Simulation summary

GaAl4As3Sb2 (I-4m2, No. 119), (100)-oriented surface, 4.2 Å film by HISS -> conduction band minimum below the vacuum level 3.5 eV
MnGa2O4 (manganese gallate) (C2/m, No. 12), (010)-oriented surface, 4.5 Å film by r2SCAN (remark: not the ground state) -> net spin moment 0.7 μB/atom
Ag2SbBS4 (Pmn2_1, No. 31), V_{B}^×, 32-atom cell, from the pure elements by r2SCAN+D3(BJ) -> E_f 2.4 eV
RbAuTe (P6_3/mmc, No. 194) by HSE03 -> theoretical E_gap (HOMO-LUMO) 0.000 eV
Ca2PdCuAl4 (Amm2, No. 38), (010)-oriented surface, 8.3 Å film by PBEsol -> density of states within about 0.2 eV of the Fermi energy 0.535 states/eV per atom
KGeF2Cl (P21/m) by PBEsol -> volume per atom 21 Å^3/atom
ScAlN2 (Pmm2, No. 25), V_{N}^× (site 6 of 6), 48-atom cell, from the pure elements by r2SCAN -> E_f 4.5 eV
ScFe4P2 (P4_2/mnm, No. 136) by LDA (remark: doubtful: it includes the strain energy of another functional's geometry) -> E_form -0.9 eV atom⁻¹
CaPd2InGa (P4/nmm, No. 129), (100)-oriented surface, 4.3 Å film by HSE06 (remark: doubtful: it includes the strain energy of another functional's geometry) -> E_surf 0.9 J m⁻²
LaPd4Sn2 (P42/mnm), (001) surface, 6.3 Å film by HSE06 -> vacuum work function 3.8 eV
La3Rh2In3 (P-62m, No. 189), (10-10)-oriented surface, 19.8 Å film by vdW-DF-cx -> density of states within about 0.2 eV of the Fermi energy 0.684 states/eV per atom
Cd2Hg2ZnS5 (I-4m2, No. 119) by HSE06 -> theoretical energy band gap 1.5 eV
CdHgZn5Te7 (R3m) by r2SCAN -> unit cell dimension a 4.406 Å, unit-cell parameter c 76.02 Å
kesterite CZTSe (I-4, No. 82), Re_{Cu} (site 1 of 2), 1 in 10 by r2SCAN -> unit cell dimension a 5.717 Å, unit-cell parameter c 11.53 Å, ⟨d⟩ from the doped site to its 4 NNs 2.368 Å, relative change in volume per atom 1.966 %
Ti3Co4Al (P4/mmm, No. 123), Si_{Al}, 1 in 4 by r2SCAN -> unit cell dimension a 4.167 Å, unit-cell parameter c 5.887 Å, ⟨d⟩ from the doped site to its 8 NNs 2.517 Å, relative change in volume per atom -0.607 %
NaTmS2 (R-3m, No. 166) by r2SCAN -> volume per atom 22 Å^3/atom; vs experiment: volume = 21.88 Å³/atom (293 K, diffraction)